trigonal CuPdCo (P-3m1), -0.75% biaxial strain parallel to (0001) | PW91 | net magnetic moment: 0.62 μB per atom
tetragonal ordered Ba0.5Ca0.5NbO3 (P4/mmm) | PBEsol | volume: 13.0 Å³ per atom
cubic GdBa (Pm-3m), biaxially strained by +2% in the (001) plane, cell otherwise fixed | PBE | net magnetic moment: 3.82 μB per atom
tetragonal WO3 (P4/ncc) | revPBE | formation energy: -2.06 eV per atom [lab value: WO3 (P21/c): formation enthalpy = -842.9 kJ/mol]
sulvanite Cu3NbSe4 (P-43m) | PBE+D3(BJ)-ATM | formation energy: -0.44 eV per atom
HfSi2C3 (P3m1) | PET-OMat-S (machine-learned potential) | shear modulus (Hill average): 74.42 GPa | Young's modulus (Hill average): 195.2 GPa | elastic constant C11: 334.7 GPa | elastic constant C12: 92.26 GPa | elastic constant C13: 72.33 GPa | elastic constant C33: 411.6 GPa
monoclinic ordered Cd0.25Zn0.75S0.25Te0.75 (Pm) | PBE | hole mass (harmonic mean over directions): 0.220 m_e
cubic Cu8Pd12V3P6 (Fm-3m) | PBE | net magnetic moment: 0.07 μB per atom
La2ScAlSe6 (P4/mmm) | mBJ (remark: doubtful) | mean electron effective mass: 4.83 electron masses
monoclinic ordered Sn0.75Si0.25O2 (C2/m), biaxially strained by +1% in the (001) plane, cell otherwise fixed | PBEsol | computed smallest direct gap: 1.040 eV
PtPdNi2Si4 (Pm), +2% biaxial strain in the (001) plane | PBE | lattice constant a: 5.520 Å | lattice constant b: 3.542 Å | lattice constant c: 5.755 Å | density: 7.840 g/cm³ | mean distance to the nearest neighbour: 2.371 Å | shortest distance from Pd to its first shell of neighbours: 2.373 Å
trigonal Zn3SSeTe (P3m1) | Stillinger-Weber (force field) | lowest optical phonon at the zone centre (negative if imaginary): 36.69 cm⁻¹
monoclinic ordered W0.5Mo0.5S1.5Se0.5 (Cm), +1.5% biaxial strain parallel to (100) | HSE06@PBE | computed band gap: 1.14 eV
orthorhombic Be3HgS2Se2 (Pmm2) | HSE06@PBE | computed smallest direct gap: 2.404 eV
diamond cubic Si (Fd-3m) | B3LYP | computed band gap: 1.88 eV [lab value: band gap = 1.12 eV (adamantine, 300 K)]
trigonal ordered CdS0.5Se0.5 (P3m1) | LDA | computed band gap: 0.40 eV